DFT results

With revPBE, we obtain for Ta2YLuO8 (No. 5) a hole effective mass mh* harmonically averaged over directions of 1.868 m0.

Calculations on Pb4SSe2Te (Pm) with MS2 (remark: doubtful: it includes the strain energy of another functional's geometry) yield an enthalpy of formation of -0.46 eV atom⁻¹.

With LDA, we obtain for ZnCd3S4 (No. 215) (at 4.5 gigapascals) a static relative permittivity of 8.9.

Calculations on Al2CoIr (No. 123) with PBEsol yield a V/N of 12.4 Å3/atom.

Calculations on AuCu2AsTe4 (P-42m) with PET-MAD-S 1.6 (machine-learned potential) yield an enthalpy of formation of -0.02 eV atom⁻¹.

Calculations on Ga3InTe2Se2 (No. 156) (-4.5% (0001) biaxial strain) with PBE+D3(BJ) yield a length of lattice vector a of 3.813 angstrom, a length of lattice vector c of 16.82 angstrom, a ρ of 5.777 g/cc, an average nearest-neighbor distance ⟨dNN⟩ of 2.555 angstrom, a shortest Ga–neighbor distance in the first coordination shell of 2.446 angstrom and a longest center-to-vertex distance in the Ga coordination polyhedron of 2.613 angstrom.

Calculations on Sr3VO4F (I4/mcm) with PBE+U yield a maximum site-projected spin moment of 1.820 μB.

Calculations on ScInN2 (R-3m) with PBE yield a calculated energy band gap of 1.88 eV.

Calculations on tungsten tetraboride (WB4) (No. 71) with MACE-MPA-0 (machine-learned potential) yield a B0 of 263 GPa. Experimentally, WB4 (hexagonal hP10, P63/mmc) has a bulk modulus of 262.5 GPa (single crystal, 295 K, single-crystal X-ray diffraction under pressure to 54 GPa).

With B3LYP, we obtain for GeTiO4 (No. 216) (-4.5% biaxial strain in (001), no Poisson relaxation) a calculated energy band gap of 6.80 eV.

With GW (G0W0@PBEsol), we obtain for 4H-silicon carbide (No. 186) a calculated energy band gap of 3.08 eV. As measured, it has a band gap of 3.23 eV (4H, 300 K).

Calculations on In5P2AsSb2 (No. 8) with PBE (remark: doubtful: it includes the strain energy of another functional's geometry) yield an enthalpy of formation of -0.16 eV atom⁻¹.

Calculations on SnSi2Ge3 (I-4m2) (+2% biaxial strain in the (001) plane) with PBEsol yield a V/N of 24.0 Å3/atom.

With PBEsol, we obtain for LiKSb2F12 (No. 166) a ρ of 2.902 g/cc, an average nearest-neighbor distance ⟨dNN⟩ of 1.957 angstrom, a length of lattice vector a of 5.737 angstrom, a length of lattice vector c of 31.17 angstrom and a mean distance between the potassium site and the 6 closest atoms of 2.583 angstrom.

With r2SCAN, we obtain for SnSi3C2Ge2 (No. 6) (-1.6% (010) biaxial strain) a length of lattice vector a of 5.017 angstrom, a unit-cell parameter b of 3.622 angstrom, a length of lattice vector c of 7.132 angstrom, a ρ of 4.770 g/cc, an average nearest-neighbor distance ⟨dNN⟩ of 2.028 angstrom and a shortest Sn–neighbor distance in the first coordination shell of 2.212 angstrom.

Calculations on BaTl2 (P63/mmc) (+0.5% biaxial strain in the (0001) plane) with LDA yield a V/N of 32.2 Å3/atom.

With PET-OMat-S (machine-learned potential), we obtain for In3NPAs (No. 156) an elastic modulus C44 of 24.98 GPa, a Hill-averaged Poisson ratio of 0.313, a Vickers hardness (empirical model) of 4.063 GPa, a vL (polycrystal) of 4.273 km/s, a polycrystalline transverse sound velocity of 2.231 km/s and a θD from elastic constants of 258.4 K.

With PBE, we obtain for AuInSb2 (No. 156) (lattice parameters set to InGaSb2 values) a lowest ω_opt(Γ) (< 0 if imaginary) of 20.79 cm^-1.

Calculations on NiCo11Mo2Ta2 (No. 38) (-2.25% biaxial strain in (001), no Poisson relaxation) with PBEsol yield a density of states within about 0.4 eV of the Fermi energy of 0.862 states/eV per atom, a spin polarization near the Fermi level of -3.98 %, a maximum site-projected spin moment of 0.217 μB and a mean in-plane normal stress in the tension-positive convention of -16.66 GPa.

Calculations on AlCoRuTa (No. 99) with MACE-MPA-0 (machine-learned potential) yield a Hill-averaged shear modulus GH of 96.38 GPa, a modulus of elasticity (Hill average) of 252.7 GPa, an elastic modulus C11 of 348.1 GPa, an elastic modulus C12 of 175.5 GPa, an elastic modulus C13 of 156.1 GPa and an elastic modulus C33 of 334.0 GPa.

Calculations on Fe4GeSi3 (No. 146) (+3% (0001) biaxial strain) with MACE-MPA-0 (machine-learned potential) yield a V/N of 11.7 Å3/atom.

Calculations on AlBN2 (No. 115) (-2% (100) biaxial strain) with r2SCAN (remark: doubtful) yield a hole effective mass mh* harmonically averaged over directions of 0.751 m0.

Calculations on wurtzite-derived zinc silicon nitride with LDA yield an electron band mass of 0.36 m0.

Calculations on MoSSe (No. 156) (-0.75% (0001) biaxial strain) with PBE+D3(BJ) yield a strain along the (0001) plane normal of 0.282 %.